Computed values

formula; space group; theory; remark; result; measured
Sr3Fe2O7; I4/mmm; r2SCAN; the magnetic order is undecided; "maximum local magnetic moment 3.16 Bohr magnetons; saturation magnetisation μ_0M_s 0.00 T; abs(P(EF)) 0.00 %; ferromagnetic stabilization energy relative to the lowest competing magnetic order -1 meV per magnetic atom"; ordered moment 3.58 μB (for Fe, give or take 0.11, the in-plane moment of an elliptical helix, smaller along c, at 10 K, by neutron diffraction, on a single crystal)
LuMn5Al7; Imm2; r2SCAN; -; "maximum local magnetic moment 3.40 Bohr magnetons; saturation magnetisation μ_0M_s 0.00 T; abs(P(EF)) 0.00 %; ferromagnetic stabilization energy relative to the lowest competing magnetic order -81 meV per magnetic atom"; -
orthorhombic ferric antimonate; No. 65; HSE06; -; "maximum local magnetic moment 4.07 Bohr magnetons; saturation magnetisation μ_0M_s 0.00 T; ferromagnetic stabilization energy relative to the lowest competing magnetic order -18 meV per magnetic atom"; -
Na2RuO3; C2/m; r2SCAN; -; "maximum local magnetic moment 1.11 Bohr magnetons; saturation magnetisation μ_0M_s 0.00 T; ferromagnetic stabilization energy relative to the lowest competing magnetic order -21 meV per magnetic atom"; -
orthorhombic Mn₂Fe₃Al₃; No. 71; r2SCAN; -; "maximum local magnetic moment 3.37 Bohr magnetons; saturation magnetisation μ_0M_s 0.00 T; abs(P(EF)) 0.00 %"; -
orthorhombic Na₂CuO₂; No. 36; r2SCAN; -; "maximum local magnetic moment 0.59 Bohr magnetons; saturation magnetisation μ_0M_s 0.00 T; ferromagnetic stabilization energy relative to the lowest competing magnetic order -12 meV per magnetic atom"; -
VNiAs; Pnma; r²SCAN+rVV10; -; "maximum local magnetic moment 1.76 Bohr magnetons; saturation magnetisation μ_0M_s 0.00 T; abs(P(EF)) 0.00 %; ferromagnetic stabilization energy relative to the lowest competing magnetic order -70 meV per magnetic atom"; -
Ba4Ir2O9; P321; r2SCAN; the magnetic order is undecided; "maximum local magnetic moment 0.82 Bohr magnetons; saturation magnetisation μ_0M_s 0.00 T; ferromagnetic stabilization energy relative to the lowest competing magnetic order -2 meV per magnetic atom"; -